In1 Pb2 Sn1 (space group P4/mmm, No. 123)
functional: r2SCAN
E_form: 0.1 eV/atom

I1 Na1 O3 (space group R3c, No. 161)
functional: r2SCAN
E_form: -0.9 eV/atom
experimental value: I1 Na1 O3 (Pnma): formation enthalpy = -481.79 kJ/mol (298 K)

Re1 Ta3 Tc2 (space group P4/mmm, No. 123)
functional: r2SCAN
E_form: -0.6 eV/atom

As1 Hg1 O6 V1 (space group P3, No. 143), spin-unpolarized
functional: r2SCAN+rVV10
E_form: -1.6 eV/atom

Bi2 O2 Se1 (space group I4/mmm, No. 139)
functional: r2SCAN+D4
E_form: -1.1 eV/atom
experimental value: formation enthalpy = -438 kJ/mol, or -0.907 eV per atom (give or take 0.035, at 298 K, from decomposition pressures)

As3 Sr2 Y4 (space group P3̄m1, No. 164)
functional: r2SCAN+rVV10
E_form: -1.2 eV/atom

Pb1 Yb2 (space group P6₃/mmc, No. 194)
functional: r2SCAN
E_form: -0.6 eV/atom
experimental value: Pb1 Yb2 (Pnma): formation enthalpy = -174.6 kJ/mol, or -0.6032 eV/atom (298 K, Knudsen effusion mass spectrometry)

elpasolite Cs₂LiLuCl₆
functional: r2SCAN+rVV10
E_form: -2.5 eV/atom

Cd2AlCl5 (space group P1)
functional: r2SCAN+rVV10
E_form: -1.4 eV/atom

Ga1 In3 Sb2 Se4 (space group R3m, No. 160)
functional: r2SCAN+rVV10
E_form: -0.5 eV/atom

Br2 Os1 Y2 (space group R3̄m, No. 166)
functional: rev-vdW-DF2
E_form: -1.0 eV/atom

Be3 Cu1 (space group P6₃/mmc, No. 194)
functional: PBE
E_form: -0.1 eV/atom

In3 Pd2 (space group P3̄m1, No. 164)
functional: PBEsol
E_form: -0.5 eV/atom
experimental value: formation enthalpy = -285 kJ/mol (at 300 K, by direct drop calorimetry)

As2 O1 (space group Pmmn, No. 59)
functional: r2SCAN
E_form: -0.4 eV/atom

B2 C2 O7 (space group R32, No. 155)
functional: r2SCAN
E_form: -1.8 eV/atom

Bi2InSe4Cl (space group R3m)
functional: r2SCAN+rVV10
E_form: -0.6 eV/atom